DFT results

cubic CrAl (Fd-3m); HSE06 hybrid DFT; volume per atom 14.7 Å³/atom
monoclinic TaNbReS6 (Cm); DFT-LDA; volume per atom 17.9 Å³/atom
tetragonal PtAl4Sn (P4/mmm); HSE06 hybrid DFT; volume per atom 19.7 Å³/atom
trigonal RaIrPtO6 (P-31m); DFT (PBEsol); volume per atom 15.6 Å³/atom
cubic KTaO3 (Pm-3m); vdW-DF2; volume per atom 13.6 Å³/atom; vs lab value: volume = 12.69 Å³/atom (298 K, diffraction)
NbTe2 (P63/mmc); rev-vdW-DF2; volume per atom 26.1 Å³/atom; vs lab value: NbTe2 (C2/m): volume = 26.20 Å³/atom (diffraction)
orthorhombic AgAlTe2 (Amm2); DFT (PBEsol) (remark: doubtful: it relaxed to a cell whose proportions differ from the given one's by over 8%); volume per atom 30.3 Å³/atom; vs lab value: AgAlTe2 (I-42d): volume = 29.31 Å³/atom (diffraction)
monoclinic LiH2I (P21/m); r²SCAN+D3(BJ); volume per atom 18.9 Å³/atom
monoclinic PoSe2 (C2/m); HSE06+D3(BJ); volume per atom 27.0 Å³/atom
C3Si (Imm2); DFT (PBEsol); volume per atom 9.1 Å³/atom
TiSi2-type RuAl2, (001)-plane biaxial strain: +1%; DFT (PBEsol); volume per atom 13.9 Å³/atom
Fe3Pt2PdNi6 (Pmm2); MACE-MPA-0 (machine-learned potential); volume per atom 12.5 Å³/atom